Simulation summary

PdPtSn2S8 [P-1] / HSE06+D3(BJ) / hole mass (harmonic mean over directions): 0.509 m_e / shear modulus (Hill average): 34.18 GPa / Young's modulus (Hill average): 84.60 GPa / highest zone-centre vibration of the computed cell: 360.9 cm⁻¹ / energy of mixing from PdSnS4 and PtSnS4 in the C2/m structure: 0.356 meV/atom / Poisson's ratio (Hill average): 0.238
SrPb4S5 [Immm] / DFT (PBEsol) / bulk modulus: 59 GPa
CdHg2ZnTe4 [P-4m2] / hybrid DFT (HSE06) / calculated smallest direct gap: 0.755 eV
InGaSb2 [P3m1] / PET-OMAD-S (machine-learned potential) (remark: without LO-TO splitting) / highest zone-center phonon: 197 cm⁻¹
Ba2Ta2O7 [C2/m] / DFT (r2SCAN) / hole mass (harmonic mean over directions): 1.847 m_e
HgAlGaSe2 [C2/m] / DFT (PBEsol) / mean electronic relative permittivity: 7.839 / long-wavelength refractive index (mean over directions): 2.800
MnRuAl [P4/nmm] / PET-OMat-S (machine-learned potential) / shear modulus (Hill average): 110.1 GPa / Young's modulus (Hill average): 280.1 GPa / elastic constant C11: 331.8 GPa / elastic constant C12: 132.5 GPa / elastic constant C13: 172.2 GPa / elastic constant C33: 238.3 GPa
InAl3Sb4 [P-4m2] / DFT (LDA) / hole mass (harmonic mean over directions): 0.146 m_e
Sr3PdAs4 [Immm], +1.2% biaxial strain in the (001) plane / DFT (r2SCAN) / longest distance from Pd to its first shell of neighbours: 2.513 Å / strain normal to the (001) plane: -0.951 %
Mn2FeIn [F-43m] / PET-OMat-S (machine-learned potential) (remark: not the ground state) / elastic constant C11: 89.08 GPa / elastic constant C12: 89.87 GPa / elastic constant C44: 69.74 GPa
In5Ga2P5As2 [R3m], +1.5% equibiaxial strain in (0001), other strain components zero / RS-DDH / calculated band gap: 0.6 eV
Ta3NbW2Ag2 [Pmm2] / DFT (PBEsol) / elastic Debye temperature: 270.9 K
Rb2LiAgThO4 [Cm] / MACE-MPA-0 (machine-learned potential) (remark: doubtful: the cell and its end members may not have kept one structure) / energy of mixing from Rb2Li2ThO4 and Rb2Ag2ThO4 in the C2/m structure: 32.03 meV/atom
MgNiO2 [I41/amd] / DFT (PBEsol) (remark: not the ground state) / transverse speed of sound in a polycrystal: 4.302 km/s / elastic Debye temperature: 683.2 K
SrCaAl2Si2O8F2 [C2], -2.25% biaxial strain in the (010) plane, other dimensions held / hybrid DFT (HSE06) / calculated smallest direct gap: 7.496 eV
WV3N4 [P3m1] / DFT (r2SCAN) (remark: doubtful) / resistivity from phonons at 300 K (in the basal plane): 104.1 μΩ cm / electrons' mean free path at 300 K: 1.553 nm
Ga4In2PSb5 [P3m1], +2.4% biaxial strain in the (11-20) plane / MACE-MPA-0 (machine-learned potential) / lowest optical phonon at the zone centre (negative if imaginary): 24.89 cm⁻¹
Mg7ZnSn4 [P-43m] / PBEsol+D3(BJ) (remark: without LO-TO splitting) / highest zone-center phonon: 289 cm⁻¹
yavapaiite-type BaHfP2O8, uniaxial strain ε = +0.75% along [001] / PET-OMat-S (machine-learned potential) / volume: 15 Å³ per atom
In2MnZnF6 [Fm-3m], (110) biaxial strain, ε = +2% / DFT (r2SCAN) / largest spin moment on one atom: 4.436 μB / energy relative to the unstrained cell: 3.439 meV/atom / mean in-plane stress, positive in tension: 1.891 GPa
YTi2 [R-3m] / HISS+SOC / calculated band gap: 0.0 eV
MgCd4Te5 [I-4] / DFT (PBEsol) / elastic Debye temperature: 162.9 K
CaAgSeCl [R-3m], (0001) biaxial strain, ε = -1.5% / MACE-MPA-0+D3(BJ) (machine-learned potential) / lowest optical phonon at the zone centre (negative if imaginary): 48.17 cm⁻¹
Cu2IrAg [Pmmm] / DFT (PBEsol) / calculated band gap: 0.0 eV
Mn2Fe4Al3In3 [I4/mmm] / hybrid DFT (HSE06) (remark: doubtful: it relaxed to a cell whose proportions differ from the given one's by over 8%) / calculated band gap: 0.0 eV
CoPdSi [F-43m], same cell size and shape as IrPdSi / hybrid DFT (HSE06) / calculated band gap: 0.0 eV
HfTiGe4 [Amm2], (001) biaxial strain, ε = -1.2% / DFT (PBEsol) / volume: 16 Å³ per atom
AgBSe2 [I-42d] / DFT (r2SCAN) / volume: 19 Å³ per atom
SrMgTe2 [R-3m] / DFT (r2SCAN) / hole mass (harmonic mean over directions): 0.345 m_e
TaPd2 [Immm] / DFT (r2SCAN) / volume: 16 Å³ per atom; vs experimental value: volume = 15.36 Å³/atom (diffraction)
Cd4ZnSeTe4 [I-4m2] / DFT (r2SCAN) / calculated band gap: 1.1 eV
Zn3CdSSeTe2 [Cm] / DFT (r2SCAN) / electron effective mass: 0.13 electron masses